Computed values

Crystal; Space group; Method; Remark; Result; expt.
antiperovskite Na3OCl(100)/anti-Ruddlesden-Popper Ca4P2O(001) interface; -; r2SCAN+rVV10; -; "work of interfacial separation 1.74 J m-2; shortest interfacial contact distance 2.17 Å; interface dipole -0.417 eV"; -
cubic NaCl(100)/orthorhombic Cs2S3(010) interface; -; r2SCAN+rVV10; -; "work of interfacial separation 0.247 J m-2; shortest interfacial contact distance 2.91 Å; interface dipole 0.881 eV"; -
Na2FeAlO4; P41, No. 76; r2SCAN+U; -; "piezoelectric coefficient e_33 along the direction of its maximum 0.02 C/m2; maximum longitudinal piezoelectric strain coefficient 0.1 pC/N; maximum shear piezoelectric coefficient 0.6 pC/N; hydrostatic piezoelectric coefficient d_h 0.1 pC/N; minimum principal piezoelectric strain coefficient for a field along the polar axis 0.0 pC/N; largest thin-film transverse piezoelectric coefficient e31,f 0.03 C/m2"; -
hexagonal GaN(11-20)/cubic AlP(110) stack; -; r2SCAN+rVV10 with HSE06 band edges; -; "valence band offset E_v(GaN) − E_v(AlP) -0.997 eV; conduction band offset E_c(GaN) − E_c(AlP) -0.0628 eV"; -
Fm-3m PtIn2(111) on F-43m ZnSe(111)B, fit 3; -; r2SCAN+rVV10; this method failed a lab check: work of separation; work of interfacial separation 1.05 J m-2; -
cubic TiN(100)/zinc-blende AlSb(110) Schottky contact; -; r2SCAN+rVV10 with HSE06 band edges; this method failed a lab check: a barrier's change between two metals on one substrate; "electron barrier height 1.02 eV; hole barrier height 0.538 eV"; -
a-Sr2Y2O5/4H-SiC; -; r2SCAN meta-GGA; a learned potential made the glass; "gate dielectric density 4.57 g cm⁻³; electronic dielectric constant of the gate insulator 3.48"; -
P213 RhSi(100) on P42/mnm SnO2(100), fit 3; -; r2SCAN+rVV10 with HSE06 band edges; this method failed a lab check: a barrier's change between two metals on one substrate; "electron barrier height -0.260 eV; hole barrier height 3.11 eV"; -
Ta2CoNiB2; Pmc21, No. 26; DFT (PBEsol); -; ΔE_f -0.68 eV/atom; -
hexagonal Hf3Al3C5(0001)/cubic CaS(100) interface; -; r2SCAN+rVV10; -; "shortest interfacial contact distance 2.46 Å; interface dipole 0.827 eV"; -
Y(0001) on an YF3(010) substrate; -; r2SCAN+rVV10; -; equilibrium interface separation d_eq 2.00 Å; -
calcium zirconium oxide (CaZrO3); R-3, No. 148; r2SCAN meta-GGA; -; average volume per atom 13.7 Å^3/atom; CaZrO3 (Pm-3m): volume = 12.99 Å³/atom (diffraction)
PtTe2 monolayer in contact with NbS2; -; r2SCAN+rVV10; -; "unrelaxed separation energy per unit area 0.406 J m-2; interfacial separation d_int 3.08 Å; contact work function 6.28 eV; sheet-induced vacuum level shift -1.43 eV"; -
tetragonal ZnF2(100)/cubic La2O3(110) interface; -; r2SCAN+rVV10; -; "work of interfacial separation 1.33 J m-2; shortest interfacial contact distance 1.88 Å; interface dipole 2.21 eV"; -
Fm-3m NaBr(110) on F-43m TiCoSb(110), fit 3; -; r2SCAN+rVV10 with HSE06 band edges; -; "valence band offset E_v(NaBr) − E_v(TiCoSb) -3.86 eV; conduction band offset E_c(NaBr) − E_c(TiCoSb) 0.0751 eV"; -
1L-PbFI/1L-MoO3; -; r2SCAN+rVV10; unreliable, as it has next to no gap; "interlayer binding energy 7.53 meV/Å^2; interface spacing 3.22 Å; interface dipole -0.365 eV"; -